First-principles data

HSE06+D3(BJ) run on silicon dichloride (Pnma), neutral lithium interstitial, simulation box of 24 atoms finished: calculated maximum bandgap in the neighbourhood of the Fermi energy = 2.615 eV, calculated energy of the lowest unoccupied state relative to the highest occupied state = 0.000 eV
B1WC run on scheelite-type lutetium orthovanadate, germanium-for-oxygen substitution, on 1 of 16 sublattice sites (remark: doubtful) finished: calculated maximum bandgap in the neighbourhood of the Fermi energy = 1.608 eV; vs experiment: undoped LuVO4 (I41/amd): band gap 3.87 eV (luminescence excitation spectra)
DFT-r2SCAN run on ordered Ge0.75Si0.25 (Pmma), aluminum-for-germanium substitution (site 3 of 3), on 1 of 24 sublattice sites finished: calculated maximum bandgap in the neighbourhood of the Fermi energy = 0.387 eV, calculated energy of the lowest unoccupied state relative to the highest occupied state = 0.000 eV
BLYP+U run on nickel oxide (R-3m), lead-for-nickel substitution, on 1 of 14 sublattice sites finished: calculated maximum bandgap in the neighbourhood of the Fermi energy = 2.285 eV, calculated energy of the lowest unoccupied state relative to the highest occupied state = 2.285 eV; vs experiment: undoped NiO (R-3m): band gap 4.0 eV (powder, O K-edge x-ray emission and absorption)
DFT-HSE06 run on LiFeSiO4 (Pc), neutral missing oxygen atom (site 3 of 4), simulation box of 28 atoms (remark: doubtful) finished: calculated maximum bandgap in the neighbourhood of the Fermi energy = 1.891 eV
SOGGA run on Mg2CdZnTe4 (I-42m), neutral missing zinc atom, simulation box of 32 atoms (remark: doubtful) finished: calculated maximum bandgap in the neighbourhood of the Fermi energy = 1.415 eV
DD-r²SCANH run on Sr2B2S5 (P1) finished: calculated maximum bandgap in the neighbourhood of the Fermi energy = 4.781 eV, calculated energy of the lowest unoccupied state relative to the highest occupied state = 4.781 eV
DFT-HSE06 run on ordered ZnS0.25Se0.75 (P3m1) finished: calculated maximum bandgap in the neighbourhood of the Fermi energy = 2.448 eV, calculated energy of the lowest unoccupied state relative to the highest occupied state = 2.448 eV